DFT results

Q: What does DFT-PBEsol give for CaAu5 (F-43m)?
A: The volume is 19.2 Å³/atom.

Q: What does DFT-PBE give for BN (P6₃/mmc)?
A: The volume is 5.4 Å³/atom.
Measurements on BN (F-43m) find a volume of 5.91 Å³/atom (diffraction).

Q: What does DFT-PBEsol give for diamond cubic Sn?
A: The volume is 34.9 Å³/atom.
Experiment gives Sn (Fd-3m) a volume of 34.19 Å³/atom (diffraction).

Task: estimate the DFT-r2SCAN result for W₂Ti (I4/mmm).
Answer: volume 15.9 Å³/atom

Q: What does DFT-PBEsol give for Rb₂O₆IBr (R3m)?
A: The volume is 17.9 Å³/atom.

Task: estimate the DFT-r2SCAN result for PdZrSi (F4̄3m).
Answer: volume 18.7 Å³/atom

Task: estimate the DFT-PBEsol result for CdAg₂Zr (Fm3̄m).
Answer: volume 18.4 Å³/atom

Q: What does DFT-r2SCAN give for Zn₂CaP₂ (P3̄m1) (-3% uniaxial strain along [0001])?
A: The volume is 18.7 Å³/atom.
Experiment gives unstrained Zn2CaP2 (P-3m1) a volume of 19.31 Å³/atom (diffraction).